Q: What does PBEsol+DMFT give for CrMn₂Pd in Fm-3m (on the lattice of CrMn2Ni)?
A: The maximum long-time d-shell magnetic moment in the paramagnetic phase is 3.351 μ_B and the largest instantaneous d-shell moment m_inst is 3.557 μ_B.

Task: estimate the DD-r2SCANH result for AgCaFTe in P4/nmm (-1% uniaxial strain along [001]).
Answer: calculated E_g 2.58 eV

Q: What does r2SCAN+D3(BJ) give for orthorhombic Se₂Si in Ibam (+3% biaxial strain in the (001) plane, other dimensions held) (remark: without LO-TO splitting)?
A: The highest Γ-point phonon frequency is 509 cm^-1.
In experiments on unstrained Se2Si (bulk chain structure of edge-sharing tetrahedra, Ibam), the highest zone-centre phonon is 515 cm⁻¹ (Raman).

Q: What does TPSS give for Ni₄Ta₃ in I4/mmm?
A: The calculated E_g is 0.00 eV.

Q: What does AM05 give for HfNb₂TaW₄ in C2/m?
A: The DOS near E_F (about ±0.2 eV) is 0.955 states/eV per atom.

Q: What does PBEsol give for bcc Fe in Im-3m (+3% biaxial strain in the (110) plane, other dimensions held)?
A: The magnetic moment is 2.22 μB/atom.
Experimentally, unstrained Fe (Im-3m) has a saturation moment per atom of 2.2 μB (bulk).

Task: estimate the EAM (force field) result for AlCoPt₆ in P4/mmm.
Answer: G_VRH 68.92 GPa, modulus of elasticity (Hill average) 189.9 GPa, elastic constant C11 332.4 GPa, elastic constant C12 230.4 GPa, elastic constant C13 226.3 GPa and elastic constant C33 309.0 GPa

Q: What does r2SCAN+D3(BJ) give for Sn4Ta4TeSe3 in I4mm (+2% biaxial strain in the (001) plane)?
A: The calculated E_g is 0.00 eV.